r2SCAN run on B3PAsSb (Imm2), at 3 GPa finished: volume = 14.1 Å³ per atom
BEEF-vdW run on orthorhombic Pb3SnTe4 (Cmmm) finished: volume = 36.0 Å³ per atom
WC run on tetragonal Rb2HgGeSe4 (I-42m) finished: volume = 29.0 Å³ per atom
PBEsol run on zinc-blende SiGe (F-43m), +2.4% biaxial strain in the (110) plane finished: volume = 22.1 Å³ per atom
optB88-vdW run on monoclinic Cs4H4TeSSe2 (Cm) (remark: doubtful: it relaxed to a cell whose proportions differ from the given one's by over 8%) finished: volume = 33.7 Å³ per atom
r2SCAN run on trigonal GeSi2 (P3m1), under uniaxial strain of -2.4% in the [0001] direction finished: volume = 20.5 Å³ per atom
PET-OMAD-S (machine-learned potential) run on tetragonal Sc3Os2Au (P4/mmm) finished: volume = 16.9 Å³ per atom
PBEsol run on Rb2TaF4 (Fmmm) finished: volume = 18.6 Å³ per atom
HSE06 run on LuB (P21/m) finished: volume = 16.9 Å³ per atom
rMS-RPBEl run on cubic Co3InN (Pm-3m) (remark: doubtful) finished: volume = 11.2 Å³ per atom
r2SCAN run on Cr2B (I4/mcm) finished: volume = 9.2 Å³ per atom [lab value: volume 9.67 Å³/atom (diffraction)]
HSEsol run on SrCuCl4 (I4/mcm) (remark: not the ground state) finished: volume = 24.2 Å³ per atom
SevenNet-0 (machine-learned potential) run on trigonal MgLaPt2Zn2 (P-3m1) finished: volume = 19.5 Å³ per atom
r2SCAN run on cubic MgZnGe (F-43m) finished: volume = 18.5 Å³ per atom
PET-OMAD-S (machine-learned potential) run on Hf2MoPd (Fm-3m) finished: volume = 17.5 Å³ per atom
TM run on cubic CoRh7 (Fm-3m) (remark: not the ground state) finished: volume = 13.5 Å³ per atom
r²SCAN+D3(BJ) run on triclinic NO2 (P-1) (remark: doubtful: two programs disagree under rVV10) finished: volume = 12.9 Å³ per atom [lab value: NO2 (P21/c): volume 13.54 Å³/atom (228 K, diffraction)]
PBEsol run on hexagonal Na3Sb (P63/mmc), at 8 GPa finished: volume = 22.7 Å³ per atom [lab value: Na3Sb (P63/mmc) at ambient pressure: volume 29.48 Å³/atom (diffraction)]
r²SCAN+SOC run on cubic Ti6PdSn (Pm-3) finished: volume = 16.9 Å³ per atom
Stillinger-Weber (force field) run on trigonal Cd2Hg2SSe3 (P3m1) finished: volume = 27.2 Å³ per atom
MACE-MPA-0+D3(BJ) (machine-learned potential) run on rhombohedral COS (R3m), external pressure of 1.5 GPa finished: volume = 20.3 Å³ per atom
PBEsol run on trigonal Rh3Ag2Sb (P-3m1) finished: volume = 15.5 Å³ per atom
PBEsol run on ScGaO3 (R32) finished: volume = 10.6 Å³ per atom
HISS run on tetragonal CdHg4Se2Te3 (I-4m2) finished: volume = 32.2 Å³ per atom
rVV10 run on TlGaSSe (C2/m), -1.5% uniaxial strain along [100] finished: volume = 26.0 Å³ per atom
PBEsol run on tetragonal HfTaV2Ge2 (P4mm) finished: volume = 15.4 Å³ per atom
HSE12s run on tetragonal Ga4As2BiP (I-4), (110)-plane biaxial strain: -0.8% finished: volume = 23.9 Å³ per atom
LDA run on hexagonal LaSeF (P-6m2) finished: volume = 20.3 Å³ per atom
r2SCAN run on MnFe2In (Fm-3m) (remark: not the ground state) finished: volume = 14.4 Å³ per atom
r²SCAN+D3(BJ) run on triclinic ICl3 (P-1), external pressure of 2 GPa finished: volume = 26.8 Å³ per atom [lab value: ICl3 (P-1) at ambient pressure: volume 29.24 Å³/atom (123 K, diffraction)]
GAM run on Mg3V2O8 (Cmce), -0.5% biaxial strain in the (001) plane finished: volume = 11.4 Å³ per atom
SevenNet-0 (machine-learned potential) run on tetragonal Sc3CoIrSn (I4/mmm) finished: volume = 18.6 Å³ per atom